Calculated properties

Q: What does r²SCAN give for Mg3Sr2O5 (Immm, No. 71) (+0.8% uniaxial strain along [001])?
A: The a is 3.377 Å, the b is 4.097 Å, the c lattice constant is 18.72 Å, the ρ is 4.207 g/cc, the mean nearest-neighbor separation is 2.148 Å and the minimum first-shell distance around Sr is 2.635 Å.

Task: estimate the HSE12s result for CoSbS (Pmn21, No. 31) (on the lattice of CoAsS) (remark: doubtful).
Answer: calculated min. direct gap 1.330 eV
When CoSbS (Pbca) is measured, the band gap is 0.69 eV (undoped, from high-temperature resistivity, Arrhenius fit of resistivity).

Q: What does MS2 give for Al3CuNiPdY3 (P-6, No. 174) (remark: doubtful: it includes the strain energy of another functional's geometry)?
A: The ΔHf is -0.65 eV/atom.

Task: estimate the SevenNet-l3i5 (machine-learned potential) result for LaNi2In (R-3m) (remark: without LO-TO splitting).
Answer: ω_max(Γ) 200 cm^-1

Task: estimate the PET-OMat-S (machine-learned potential) result for Al3Au5CuZr3 (Imm2, No. 44).
Answer: Hill shear modulus 21.13 GPa, VRH-averaged elastic modulus E 60.08 GPa, VRH Poisson's ratio 0.422, longitudinal sound velocity vl (polycrystalline) 3.791 km s⁻¹, aggregate shear-wave velocity VS 1.395 km s⁻¹ and Debye temperature derived from elastic moduli 180.3 K

Task: estimate the rVV10 result for Sn3TiS6Te2 (P3m1, No. 156) (remark: without LO-TO splitting).
Answer: ω_max(Γ) 322 cm^-1

Task: estimate the PET-OMAD-S (machine-learned potential) result for AlY3N (Pm-3m, No. 221) (-0.8% biaxial strain in the (111) plane).
Answer: ΔE vs. the undeformed cell 1.785 meV per atom and average of the two in-plane principal stresses (tension taken as positive) -1.685 GPa

Q: What does PET-OMat-S (machine-learned potential) give for Mg2Zn2SeS3 (C2)?
A: The V/N is 22.5 Å3/atom.

Q: What does GGA-PBEsol give for Cs5K3S2Se2 (Cm) (-2.4% uniaxial strain along [100])?
A: The lowest optical phonon frequency at Γ (imaginary shown as negative) is 33.61 cm^-1, the mean electronic dielectric constant ε∞ is 3.561 and the directionally averaged long-wavelength refractive index is 1.887.

Task: estimate the GGA-PBEsol result for B1 AgCl.
Answer: hole effective mass (harmonic mean over directions) 0.632 mₑ, Hill shear modulus 7.75 GPa, VRH-averaged elastic modulus E 22.25 GPa, elastic tensor component C11 77.80 GPa and elastic tensor component C12 46.12 GPa
Measurements on it find a shear modulus of 7.1 GPa, a Young's modulus of 20 GPa, a C11 of 75.85 GPa (single crystal, 20 K, ultrasonic) and a C12 of 36.2 GPa (NaCl type, single crystal, 298 K).

Task: estimate the DFT-LDA result for SrCaZnGa (F-43m) (remark: without LO-TO splitting).
Answer: ω_max(Γ) 167 cm^-1

Q: What does r²SCAN give for Ga6InP7 (Imm2, No. 44)?
A: The ΔHf is -0.49 eV/atom.

Task: estimate the AM05 result for Cd5MgTe6 (C222, No. 21) (+1.5% shear strain between [010] and [001]).
Answer: ΔE vs. the undeformed cell 0.438 meV per atom and shear stress 0.274 GPa

Q: What does DFT-LDA give for MgTe (P42/mnm, No. 136)?
A: The mean electronic dielectric constant ε∞ is 5.375, the directionally averaged long-wavelength refractive index is 2.318 and the birefringence (ne − no) is -0.002.

Q: What does HSE give for AlScCu2O4 (R-3m, No. 166) (1 + 1 superlattice)?
A: The calculated band-gap energy is 3.38 eV.

Task: estimate the GGA-PBEsol result for Bi2HfBa (R-3m, No. 166) (+2% biaxial strain in the (0001) plane, other dimensions held) (remark: without LO-TO splitting).
Answer: ω_max(Γ) 116 cm^-1

Q: What does PET-OMAD-S (machine-learned potential) give for zinc-blende ZnSe (F-43m, No. 216)?
A: The directionally averaged lattice thermal conductivity κL at 300 K is 18.96 W/mK and the direction-averaged lattice contribution to the thermal conductivity at 300 K with every element isotopically pure is 19.91 W/mK.
In the lab, it shows a thermal conductivity of 19 W/(m K) (sphalerite).

Task: estimate the r²SCAN result for EuOH (R-3m) (-1.5% biaxial strain in the (0001) plane).
Answer: lowest optical phonon frequency at Γ (imaginary shown as negative) 101.8 cm^-1

Task: estimate the r²SCAN result for BaO (P63/mmc, No. 194) (remark: without LO-TO splitting).
Answer: ω_max(Γ) 252 cm^-1
Measurements on BaO (Fm-3m) find a highest zone-centre phonon of 146 cm⁻¹ (infrared TO mode).

Q: What does GGA-PBEsol give for InBiO3 (Pmc21, No. 26)?
A: The maximum zone-centre phonon frequency ω_max of the modelled cell is 612.3 cm^-1.

Q: What does optB86b-vdW give for GaIn2As2Sb (P3m1, No. 156) (+0.8% uniaxial strain along [0001])?
A: The calculated band-gap energy is 0.00 eV.

Q: What does PET-OMat-S (machine-learned potential) give for alpha-VIr (Cmmm) (-1.2% uniaxial strain along [010])?
A: The V/N is 13.8 Å3/atom.
Experimentally, unstrained VIr (Cmmm) has a volume of 13.67 Å³/atom (diffraction).

Task: estimate the GW (G₀W₀@HSE06) result for Ga4BAs3Sb2 (Cm, No. 8).
Answer: calculated min. direct gap 1.343 eV

Task: estimate the PET-OMAD-S (machine-learned potential) result for AuCaP (P63/mmc, No. 194).
Answer: B0 73 GPa